crystal  space group  case  experimental value  method  remark  result
Ti3SnCGe3  P3m1, #156  -  -  SevenNet-0 (machine-learned potential)  -  frequency of the lowest Γ-point optical mode (negative values denote imaginary frequencies) -78.08 cm⁻¹
Ga2SrO4  P21, #4  -  -  SevenNet-0+D3(BJ) (machine-learned potential)  -  formation energy per atom -2.3 eV/atom
AlGa2TlAs4  I-42m, #121  -  -  hybrid DFT (HSE06)  -  V/N 25 Å³ per atom
PtPdK4S4  Cm, #8  -  -  hybrid DFT (HSE06)  -  V/N 25 Å³ per atom
KNa3Pt2H4  P-4m2  -  -  DFT (LDA)  -  V/N 17 Å³ per atom
1T-VSe2  P-3m1  -  a = 3.358, c = 6.101 Å (1T polytype, 300 K, powder X-ray diffraction)  r2SCAN+rVV10  -  length of lattice vector a 3.408 Å; lattice constant c 6.122 Å; density ρ 5.633 g/cm^3; average nearest-neighbor distance 2.493 Å; average distance from V to its 6 nearest neighbors 2.493 Å
Hf3SSe4Te  P3m1  -0.5% uniaxial strain along [11-20]  -  rVV10  without LO-TO splitting  highest-frequency Γ mode without LO–TO splitting 283 cm⁻¹
AuPt7  Fm-3m, #225  -  -  DFT (r2SCAN)  -  λ_e-ph 0.540; electron mean free path (EMFP) at 300 K 5.281 nm
InPdNiSc  F-43m, #216  -  -  DFT-PBEsol  without LO-TO splitting  highest-frequency Γ mode without LO–TO splitting 227 cm⁻¹
Rh2Ni2Mg3In  Fmmm  -1.5% biaxial strain in the (100) plane  -  DFT (r2SCAN)  -  DOS within ~0.2 eV of E_F 0.234 states/eV per atom; total energy per atom referenced to zero strain 3.971 meV/atom; average in-plane stress (σ_xx + σ_yy)/2 (tensile > 0) -2.851 GPa
Al2HgTe4  P-42m, #111  -  -  DFT (r2SCAN)  -  frequency of the lowest Γ-point optical mode (negative values denote imaginary frequencies) 40.32 cm⁻¹; orientation-averaged phonon thermal conductivity at 300 K 2.508 W/mK; basal-plane (⊥ c) lattice thermal conductivity at T = 300 K 2.864 W/mK; c-axis phonon thermal conductivity κ_ph at T = 300 K 1.796 W/mK; κ_l,avg (300 K, no isotope scattering) 2.544 W/mK
MoZrN2  P312, #149  -  -  PET-OMat-S (machine-learned potential)  -  elastic tensor component C44 164.6 GPa; ν_H 0.287; v_L (polycrystal) 7.469 km s⁻¹; S-wave velocity of the polycrystalline material 4.080 km s⁻¹; elastic-constant Debye temperature T_D 605.2 K